Q: What does r2SCAN give for the (100) surface of Na2SrCoO4 (I-4) (14.2 Å film)?
A: The net magnetic moment is 0.38 μB/atom.

Task: estimate the LDA result for HfIrCoIn(110) (No. 216) (t_film = 9.0 Å).
Answer: net magnetic moment 0.00 μB/atom

Task: estimate the mBEEF result for the (100) surface of Cu2Ge3O8 (C2/m) (14.4 Å film) (remark: not the ground state).
Answer: net magnetic moment 0.15 μB/atom

Task: estimate the HSE06 result for MnFeCo6Ni6 (No. 174).
Answer: net magnetic moment 1.58 μB/atom

Task: estimate the LDA+U result for Co2PdCuO (P4/mmm).
Answer: net magnetic moment 0.63 μB/atom

Q: What does PBEsol give for Cs2IrCl4Br2(100) (No. 139) (t_film = 7.4 Å)?
A: The net magnetic moment is 0.11 μB/atom.

Task: estimate the PBEsol result for Pd3Ni(100) (No. 139) (t_film = 3.8 Å).
Answer: net magnetic moment 0.49 μB/atom

Task: estimate the r2SCAN result for MnSeF (No. 156).
Answer: net magnetic moment 1.33 μB/atom

Q: What does r2SCAN give for a (001) slab of YMnGe (around 14 Å in thickness, indices relative to the ordered structure's axes)?
A: The net magnetic moment is 1.04 μB/atom.

Task: estimate the r2SCAN result for Pt5Ni7 (No. 12).
Answer: net magnetic moment 0.62 μB/atom

Task: estimate the HSEsol result for FeZn2 (I41/amd).
Answer: net magnetic moment 0.91 μB/atom

Task: estimate the HSE06 result for Co7Ga3(010) (No. 12) (t_film = 6.0 Å) (remark: doubtful: the cells may be in different spin or electronic states, so their differences needn't come from the stated change).
Answer: net magnetic moment 1.24 μB/atom

Q: What does HISS give for SrVAlS4 (No. 125)?
A: The net magnetic moment is 0.29 μB/atom.

Q: What does optB86b-vdW+U give for Tl2VCl3F3 (No. 42)?
A: The net magnetic moment is 0.11 μB/atom.

Q: What does LDA give for Ti3RhCo8 (P2/m)?
A: The net magnetic moment is 0.14 μB/atom.

Q: What does LDA give for iron indium sulfide (No. 121)?
A: The net magnetic moment is 0.57 μB/atom.

Task: estimate the r2SCAN result for the (110) surface of NbMnCoGa (F-43m) (4.2 Å film).
Answer: net magnetic moment 0.96 μB/atom

Task: estimate the TASK result for LiNbO3-type LiUO3.
Answer: net magnetic moment 0.20 μB/atom

Q: What does r2SCAN give for W2Fe3P(10-10) (No. 194) (t_film = 4.1 Å)?
A: The net magnetic moment is 1.25 μB/atom.

Task: estimate the HSE06+D3(BJ) result for Zr2TiVTe8 (No. 12).
Answer: net magnetic moment 0.14 μB/atom

Q: What does vdW-DF2 give for Pd2Ni3 (No. 166)?
A: The net magnetic moment is 0.50 μB/atom.

Q: What does PBEsol give for CoPt2Cu(11-20) (No. 160) (t_film = 6.7 Å)?
A: The net magnetic moment is 0.62 μB/atom.

Task: estimate the r2SCAN result for CoPtNi2(110) (No. 99) (t_film = 7.4 Å).
Answer: net magnetic moment 0.98 μB/atom

Q: What does PBEsol give for Ta5Fe (P4/mmm)?
A: The net magnetic moment is 0.06 μB/atom.

Q: What does LDA give for a (001) slab of IrNiO4 (slab thickness of about 10 Å, indexed in the ordered cell, O atoms nearest the surface replaced with N)?
A: The net magnetic moment is 0.00 μB/atom.

Task: estimate the optPBE-vdW result for RhPt2Zn(100) (No. 139) (t_film = 5.8 Å).
Answer: net magnetic moment 0.00 μB/atom

Q: What does mBEEF give for the (110) surface of PdNi3 (P4/mmm) (7.3 Å film)?
A: The net magnetic moment is 0.68 μB/atom.

Task: estimate the PBEsol result for the (001) surface of Co4Ni (Immm) (18.3 Å film).
Answer: net magnetic moment 1.43 μB/atom

Experimentally, CoNi3 (alloy, Fm-3m) has a saturation moment per atom of 0.9625 μB (magnetic induction).
Task: estimate the PBEsol result for CoNi3 (No. 139).
Answer: net magnetic moment 0.91 μB/atom

Task: estimate the LDA result for Mn3Ga2Al2 (C2/m).
Answer: net magnetic moment 1.09 μB/atom

Task: estimate the r2SCAN result for Pb2RuBiO6 (No. 14) (remark: not the ground state).
Answer: net magnetic moment 0.30 μB/atom

Task: estimate the r2SCAN result for Fe5Pd (No. 10).
Answer: net magnetic moment 2.44 μB/atom